cubic VNiSi in F4̄3m | DFT-PBEsol (remark: doubtful) | D(E) averaged from about 0.4 eV below to about 0.4 eV above E_F: 1.001 states/eV per atom | spin polarization around the Fermi energy: 62.49 %
Cd₂MgZnCl₈, ultrathin sheet | DFT-PBE | formation energy from the elements: -1.30 eV atom⁻¹
rhombohedral Na₃AuS₂ in R3̄c | DFT-PBE | computed largest energy gap near the Fermi level: 2.454 eV | computed E_gap (HOMO-LUMO): 2.454 eV
monoclinic YSc₄Al₂N₇ in Cm, neutral Sc vacancy (V_Sc) (site 4 of 4), 42-atom cell, from the pure elements | DFT-PBEsol | formation energy: 9.24 eV
WS₂, neutral S vacancy (V_S) in a sheet, 36-atom cell | DFT-HSE06 | ionization potential (IP): 6.19 eV
rock-salt SiC(001) slab in Fm3̄m, 16.2 Å film | PW91 | computed E_gap: 0.00 eV [lab value: bulk SiC (3C): band gap 2.3 eV (indirect; same value listed for 0 K and room temperature)]
rhombohedral Li₂NbBiO₆(112̄0) slab in R3̄, 7.9 Å film | DFT-PBE | ionization potential (IP): 7.03 eV
orthorhombic BaSrNb₂O₆ in Cmmm, neutral interstitial H (Hᵢ), 30-atom cell | DFT-PBE | D(E) averaged from about 0.4 eV below to about 0.4 eV above E_F: 0.228 states/eV per atom
trigonal SnGeSi(112̄0) slab in P3m1, 6.2 Å film, hydrogen-capped | DFT-PBEsol | electron affinity: 3.37 eV
monoclinic Sn₂GeSi in Cm | DFT-r2SCAN (remark: doubtful: it includes the strain energy of another functional's geometry) | energy relative to the composition-weighted average of Ge₃Si and Sn₃Si in their R3m forms: 8.826 meV per atom
tetragonal ScSi₂TaO₈ in I4̄m2, Al substituting for Si (Al_Si) (site 1 of 2), 16.7% Al | DFT-PBEsol (remark: doubtful: the moment doesn't fit the electron count, so bands are partly filled on this k-mesh) | total spin magnetic moment of the cell: 0.778 Bohr magnetons | max. atomic spin moment m_s: 0.099 Bohr magnetons
high-temperature clinoenstatite (MgSiO3) in C2/c, (001) surface, 7.4 Å film | DFT-r2SCAN | ionization potential (IP): 6.17 eV
CoNiSi4 in P4/nmm | DFT-PBEsol | D(E) averaged from about 0.4 eV below to about 0.4 eV above E_F: 0.185 states/eV per atom
Mg3S2Te in P31m | DFT-PBEsol | formation energy from the elements: -1.19 eV atom⁻¹
2H graphite (C), ultrathin sheet, 3 layers | rev-vdW-DF2 (remark: doubtful: differences from other cells or methods may come from unequal k-meshes, smearings or other settings) | energy of cleavage: 0.39 J m-2
TiIrO4 in Cmmm, (010) surface, 9.7 Å film | DFT-r2SCAN | work function: 5.96 eV
monoclinic SnGeTe₂ in Cm, Al substituting for Sn (Al_Sn), 1 in 9 | optB88-vdW (remark: doubtful: the cells may differ in a second way, such as a distortion that only some of them made, so their differences needn't come from the stated change) | substitution energy E_sub: 0.28 eV
monoclinic ZrMoO₅ in Pm | DFT-PBEsol | lattice parameter a: 3.926 Å | length of lattice vector b: 3.759 Å | length of lattice vector c: 6.477 Å | ρ: 4.683 g/cc | average nearest-neighbor distance: 1.878 Å | mean interatomic distance between molybdenum and its 6 nearest neighbouring atoms: 1.920 Å
SnSiGe2 in Pmn21 | DFT-r2SCAN | V/N: 24.7 Å^3/atom
β-Si3N4 in P63/m, neutral Si vacancy, 28-atom cell, Si-rich | revTPSS (remark: doubtful: it includes the strain energy of another functional's geometry) | formation energy: 11.48 eV
monoclinic Ge₃SSeTe in Cm | HSE06@PBE | computed largest energy gap near the Fermi level: 0.607 eV | computed E_gap (HOMO-LUMO): 0.607 eV
monoclinic ZrSn₃S₃Se₅ in Pm, neutral Zr self-interstitial (Zrᵢ), 24-atom cell, from the pure elements | MACE-MPA-0+D3(BJ) (machine-learned potential) | formation energy: -2.83 eV
trigonal In₃GaSe₄ in P3m1 | PBEsol+D3 | computed largest energy gap near the Fermi level: 0.344 eV | computed E_gap (HOMO-LUMO): 0.344 eV
monoclinic Al₂Ga₃As₅ in Cm, Ti substituting for Al (Ti_Al) (site 2 of 2), 1 in 6 | HSE03 (remark: doubtful) | computed largest energy gap near the Fermi level: 1.031 eV [lab value: Al0.40Ga0.60As (alloy, F-43m): band gap 1.92 eV (film, 296 K, band-edge photoluminescence peak energy, composition by AES)]
monoclinic W₂S₃Se in Pm | HSE06@PBE | computed E_g^dir: 2.008 eV
monoclinic AlTaO₄(001) slab in C2/m, 18.4 Å film | DFT-PBEsol | average nearest-neighbor distance: 1.865 Å | vertical distance between the film's topmost and bottommost nuclei: 16.90 Å | shortest interatomic distance d_min: 1.794 Å
NiAs-type CrSb(101̄0) slab, 10.3 Å film | DFT-PBEsol | magnetization M: 1.42 μ_B/atom
rhombohedral AlBSb₂ in R3m, neutral B-on-Al antisite defect (B_Al), 28-atom cell | DFT-r2SCAN | mean outward NN displacement Δr around the defect: -0.255 Å | maximum host-atom displacement Δr_max: 0.282 Å
ilmenite-type LiNbO₃ in R3̄ | DFT-PBE | lattice parameter a: 5.242 Å | length of lattice vector c: 14.43 Å | ρ: 4.291 g/cc | average nearest-neighbor distance: 1.947 Å | mean interatomic distance between niobium and its 3 nearest neighbouring atoms: 1.893 Å [lab value: a = 5.212, c = 14.356 Å (powder, Powder X-ray Rietveld refinement); LiNbO3 (point group 3m, R3c): density 4.7 g/cm³ (single crystal)]
orthorhombic CoCuGeSi(010) slab in Pmc2₁, 17.2 Å film | DFT-PBEsol | D(E) averaged from about 0.2 eV below to about 0.2 eV above E_F: 0.475 states/eV per atom
tetragonal CdS in I4/mmm, neutral S self-interstitial (Sᵢ), under +3% of biaxial strain in the (001) plane, 32-atom cell | PW91 | computed largest energy gap near the Fermi level: 0.494 eV | computed E_gap (HOMO-LUMO): 0.494 eV [lab value: undoped CdS (wurtzite, P63mc): band gap 2.42 eV (at Γ)]
NaCl-type GaAs | SCAN | computed E_gap: 0.00 eV [lab value: GaAs (F-43m): band gap 1.42 eV (300 K, bulk)]